First-principles data

Ta<sub>2</sub>TiWCo<sub>8</sub> in P-4m2, #115, P = 6 GPa by DFT (r2SCAN) => total magnetic moment per atom 1.00 μB/atom
MnInAsSe in R3m by DFT (r2SCAN) (remark: not the ground state) => incompressibility 55 GPa
MgTi<sub>2</sub>N in C2/m, #12 by PBEsol+DMFT => largest lasting magnetic moment of any d shell in the paramagnetic regime 0.148 μ_B, max. d-shell μ<sub>inst</sub> 1.581 μ_B, m*/m<sub>band</sub> 1.220
InAl3S4 in P63mc by rev-vdW-DF2 => median optical transition energy 5.330 eV, hole conductivity effective mass (directional harmonic mean) 0.594 m₀
Mg<sub>4</sub>Co<sub>8</sub>Al<sub>3</sub>Si in Pm-3m, #221 by SevenNet-l3i5 (machine-learned potential) => softest optical mode frequency at q = 0 (negative if unstable) 144.1 1/cm
Cs<sub>2</sub>InCl<sub>5</sub> in P4/mmm, #123, +1% uniaxial deformation along [100], cell otherwise fixed by hybrid DFT (HSE06) => nearest-neighbor distance averaged over all atoms 2.819 Å, shortest bond length from In to its first coordination sphere 2.490 Å, longest In bond length in the first coordination shell 2.604 Å
CP<sub>2</sub>OSe<sub>2</sub> in P2<sub>1</sub>2<sub>1</sub>2<sub>1</sub>, #19 by Hartree-Fock => median optical transition energy 10.76 eV
CrIr3 in Pm-3m by r²SCAN+SOC => DOS within ~0.2 eV of E<sub>F</sub> 0.687 states/eV per atom, largest single-site spin moment (m<sub>max</sub>) 2.465 μ_B, magnitude of the largest atomic orbital magnetic moment 0.079 μ_B
Rb<sub>3</sub>TaTe<sub>4</sub> in I-43m, #217, biaxially strained by +2.4% in the (001) plane by SevenNet-0 (machine-learned potential) => E(ε) − E(0) 2.742 meV atom⁻¹, average in-plane stress (tensile positive) 0.421 GPa
CaTiP2O8 in C2/m, monoclinic, (100)-plane biaxial strain: +1.2% by SevenNet-l3i5 (machine-learned potential) => volume 12.9 Å³/atom
potassium tetrachloroaurate(III) in P21/c, No. 14, +2.4% uniaxial deformation along [010] by WC (remark: doubtful) => hole conductivity effective mass (directional harmonic mean) 3.044 m₀
MgMoN2 in P63/mmc, +1% uniaxial strain along [11-20], other dimensions held by GLLB-SC => hole conductivity effective mass (directional harmonic mean) 0.447 m₀
SrCaO<sub>2</sub> in R-3m, #166, ε<sub>biax</sub> = +2% in the (0001) plane, all other strains zero by r²SCANh => computed band gap E<sub>g</sub> 4.70 eV
Mn2SiGe in P21 by DFT (r2SCAN) (remark: doubtful; without LO-TO splitting) => highest-frequency Γ mode without LO–TO splitting 410 1/cm
La2FeCoO6 in R-3, -2.25% uniaxial strain along [0001], other dimensions held by BLYP => largest single-site spin moment (m<sub>max</sub>) 3.524 μ_B
Cs<sub>2</sub>PdHgBr<sub>6</sub> in I4/mmm, #139, uniaxial [100] strain of -3% by DFT (LDA) => computed band gap E<sub>g</sub> 1.26 eV
Li<sub>4</sub>Sr<sub>4</sub>Bi<sub>3</sub>Sb in I4mm, #107, uniaxial [100] strain of +0.75% by evGW0@r²SCAN => computed smallest direct gap 1.396 eV
NbV<sub>2</sub>Se<sub>4</sub>Te<sub>2</sub> in P3m1, #156, FM state by HSE06+D3(BJ) => computed band gap E<sub>g</sub> 0.00 eV
As<sub>2</sub>SO<sub>2</sub> in C2, #5, biaxially strained by +3% in the (001) plane by rev-vdW-DF2 => hole conductivity effective mass (directional harmonic mean) 1.016 m₀, E(ε) − E(0) 6.739 meV atom⁻¹, average in-plane stress (tensile positive) 1.915 GPa
Zr<sub>4</sub>CrN<sub>5</sub> in R-3m, #166 by hybrid DFT (HSE06) => total magnetic moment per atom 0.25 μB/atom
D019 Fe3Ga in P63/mmc, spins parallel by WC => DOS within ~0.2 eV of E<sub>F</sub> 0.620 states/eV per atom, spin polarization ratio near the Fermi energy -11.62 %, largest single-site spin moment (m<sub>max</sub>) 2.218 μ_B; vs observed: Fe3Ga (Fm-3m): ordered moment = 2.5 μB (for Fe)
TiNbRh<sub>6</sub>Ga<sub>4</sub> in Cmmm, #65 by r²SCAN+SOC (remark: doubtful: it includes the strain energy of another functional's geometry) => ΔH<sub>f</sub> -0.72 eV per atom
Bi2O2ClBr, sheet, -1% biaxial strain in its plane by DFT (r2SCAN) => ionization potential (IP) 7.56 eV
WOBr<sub>2</sub>I<sub>2</sub> in P1, #1 by MS-B86bl => computed smallest direct gap 0.479 eV
BaPb4Se5 in Immm by SOGGA (remark: doubtful: it includes the strain energy of another functional's geometry) => ΔH<sub>f</sub> -0.79 eV per atom
In<sub>2</sub>O<sub>3</sub> in Cmc2<sub>1</sub>, #36 by DFT (r2SCAN) (remark: doubtful) => hole conductivity effective mass (directional harmonic mean) 2.618 m₀
Ba<sub>4</sub>CuAuSb<sub>2</sub> in P4/mmm, #123 by PET-OMat-S (machine-learned potential) => ΔH<sub>f</sub> -0.74 eV per atom
C<sub>20</sub>H<sub>16</sub>Br<sub>2</sub> in P-1, #2, biaxially strained by -1.6% in the (001) plane by r²SCAN+D3(BJ) => volume 10.0 Å³/atom; vs observed: unstrained C20H16Br2 (P-1): volume = 10.60 Å³/atom (133 K, diffraction)
AuAlGeSe<sub>4</sub> in I-4, #82 by DFT (LDA) => Debye temperature from elastic constants 205.5 K
ScCo<sub>2</sub>Sn in Pm-3m, #221 by DFT (r2SCAN) (remark: doubtful) => shear modulus (VRH average) 71.68 GPa, aggregate Young's modulus Y (VRH) 180.2 GPa, highest zone-center phonon frequency of the computed cell 297.1 1/cm, orbital part of the moment on the most strongly magnetic element 0.040 μ_B, energy relative to the Fm-3m ordering 151.7 meV atom⁻¹, polycrystalline Poisson's ratio ν (Hill average) 0.257
Zr2CrMnFe2 in Cmcm by WC (remark: doubtful) => DOS within ~0.4 eV of E<sub>F</sub> 1.119 states/eV per atom, spin polarization ratio near the Fermi energy -4.17 %, largest single-site spin moment (m<sub>max</sub>) 1.397 μ_B
Fe<sub>4</sub>PdAl<sub>2</sub> in R-3m, #166, P = 2 GPa by DFT-PBEsol => total magnetic moment per atom 1.16 μB/atom